- Sb4S5 (P21), at 2 GPa: rVV10 wavenumber of the lowest-lying optical phonon at the Brillouin zone centre (negative if imaginary) 29.37 1/cm
- beryllium telluride (BeTe) (P4<sub>2</sub>/mnm): TM V/N 23.1 A^3/atom
- Al<sub>4</sub>P<sub>3</sub>As (P-4m2): r²SCAN directional harmonic mean hole mass ⟨1/m<sub>h</sub>*⟩⁻¹ 0.365 m_e
- Ca<sub>2</sub>ZnNSb (P4/mmm): PET-MAD-S 1.6 (machine-learned potential) formation energy per atom -0.91 eV/atom
- Hf<sub>2</sub>Ta<sub>2</sub>CN<sub>3</sub> (P4mm): vdW-DF3-opt2 V/N 11.2 A^3/atom
- HfPt6Si4 (P-6m2): HSE06 calculated bandgap energy 0.00 eV
- CaPtZnAl2 (I4mm): HSE06 (remark: without LO-TO splitting) ω<sub>max</sub>(Γ) 313 1/cm
- Nb5VAl2 (I4/mmm): PET-OMat-S (machine-learned potential) V/N 17.1 A^3/atom
- FeAlO4 (P21/c), on the lattice of RuAlO4: HSE12s electronic density of states near the Fermi level (within about 0.4 eV) 0.130 states/eV per atom, DOS spin polarization near E<sub>F</sub> 78.47 %, maximum local spin moment 3.564 μ_B
- Rh<sub>4</sub>SbAs<sub>3</sub>Se<sub>4</sub> (R3): SevenNet-l3i5+D3(BJ) (machine-learned potential) V/N 18.1 A^3/atom
- PbBiO2F (P21/m), -1.5% uniaxial strain along [001]: HSE06 calculated bandgap energy 3.25 eV
- SrCuO2 (Cmcm), at 5 GPa: GGA-PBEsol V/N 13.3 A^3/atom
- In<sub>2</sub>AlNAs<sub>2</sub> (P3m1): HSE06 formation energy per atom -0.11 eV/atom
- wurtz-stannite MgCu<sub>2</sub>SiSe<sub>4</sub>: PET-OMat-S (machine-learned potential) V/N 22.5 A^3/atom [experiment: volume 21.98 Å³/atom (293 K, diffraction)]
- Ga<sub>5</sub>NAs<sub>4</sub> (I-4m2): GFN1-xTB (tight binding) (remark: without LO-TO splitting) ω<sub>max</sub>(Γ) 354 1/cm
- BeCu<sub>2</sub>Br<sub>4</sub> (I-42m): r²SCAN density 4.540 g/cm3, average distance from each atom to its closest neighbor 2.269 Å, length of lattice vector a 5.669 Å, unit-cell edge length c 10.37 Å, Br-site bond length averaged over the 3 nearest neighbours 2.364 Å